First-principles data

CsCd4Bi3 in P4/mmm
functional: r2SCAN
remark: doubtful: two programs disagree under PBEsol
unit-cell parameter c: 11.65 Å

Y4Zn4AlPb in P4/m, -0.8% biaxial strain in the (100) plane
functional: r2SCAN
unit-cell parameter c: 4.453 Å
mass density: 6.384 g/cc
average distance from each atom to its closest neighbor: 2.750 Å
minimum first-shell distance around Zn: 2.479 Å
longest Zn–neighbour distance in the first coordination sphere: 3.159 Å
perpendicular strain ε⊥ along the (100) normal: 0.502 %

Na2AgTlF6 in R3, -3% biaxial strain in the (11-20) plane
functional: HSE06
unit-cell parameter c: 15.11 Å
mass density: 5.219 g/cc
average distance from each atom to its closest neighbor: 2.202 Å
minimum first-shell distance around Na: 2.232 Å
longest Na–neighbour distance in the first coordination sphere: 2.425 Å
perpendicular strain ε⊥ along the (11-20) normal: 3.053 %

VCr2GaB4 in Pmmm
functional: r2SCAN
remark: doubtful: two programs disagree under PBEsol
unit-cell parameter c: 8.039 Å
mean bond length between the Ga site and its 2 nearest neighbours: 2.230 Å

B7N5P2 in R3m, -0.75% biaxial strain in the (11-20) plane
functional: r2SCAN
unit-cell parameter c: 47.53 Å
mass density: 3.353 g/cc
average distance from each atom to its closest neighbor: 1.599 Å
minimum first-shell distance around N: 1.545 Å
longest N–neighbour distance in the first coordination sphere: 1.666 Å
perpendicular strain ε⊥ along the (11-20) normal: 0.297 %

Ga2Te5 in I4/m, +1% uniaxial strain along [100]
functional: HSE06
unit-cell parameter c: 6.907 Å
mass density: 5.616 g/cc
average distance from each atom to its closest neighbor: 2.700 Å
minimum first-shell distance around Te: 2.647 Å
longest Te–neighbour distance in the first coordination sphere: 3.018 Å
observed: unstrained Ga2Te5 (tetragonal, I4/m): a = 7.913, c = 6.848 Å, density 5.85 g/cm³

Mn2Au3 in I4/mmm
functional: PBEsol
remark: doubtful
unit-cell parameter c: 14.48 Å

Ti4NbCo5 in P4/mmm, -0.8% biaxial strain in the (100) plane
functional: PBEsol
unit-cell parameter c: 15.33 Å
mass density: 7.572 g/cc
average distance from each atom to its closest neighbor: 2.513 Å
minimum first-shell distance around Ti: 2.446 Å
longest Ti–neighbour distance in the first coordination sphere: 2.537 Å
perpendicular strain ε⊥ along the (100) normal: 1.116 %

Ir8Ni in I4/mmm, +0.75% uniaxial strain along [100]
functional: r2SCAN
unit-cell parameter c: 3.806 Å
mass density: 21.15 g/cc
average distance from each atom to its closest neighbor: 2.690 Å
minimum first-shell distance around Ni: 2.688 Å
longest Ni–neighbour distance in the first coordination sphere: 2.718 Å
avg. transverse strain εT: -0.188 %

Y2AuPd3 in P4mm, +1% uniaxial strain along [100]
functional: r2SCAN
unit-cell parameter c: 8.947 Å
mass density: 9.807 g/cc
average distance from each atom to its closest neighbor: 2.939 Å
minimum first-shell distance around Au: 2.961 Å
longest Au–neighbour distance in the first coordination sphere: 3.011 Å
avg. transverse strain εT: -0.377 %

delafossite LaCuO2, +1.6% biaxial strain in the (10-10) plane
functional: HSE06
unit-cell parameter c: 17.31 Å
mass density: 5.287 g/cc
average distance from each atom to its closest neighbor: 1.977 Å
minimum first-shell distance around La: 2.437 Å
longest La–neighbour distance in the first coordination sphere: 2.468 Å
perpendicular strain ε⊥ along the (10-10) normal: -1.359 %
observed: unstrained LaCuO2 (R-3m): a = 3.83, c = 17.1 Å (diffraction)

Hf5Al2N3 in R-3m, -1% uniaxial strain along [11-20]
functional: r2SCAN
unit-cell parameter c: 51.00 Å
mass density: 11.15 g/cc
average distance from each atom to its closest neighbor: 2.373 Å
minimum first-shell distance around Hf: 2.226 Å
longest Hf–neighbour distance in the first coordination sphere: 2.287 Å
avg. transverse strain εT: 0.224 %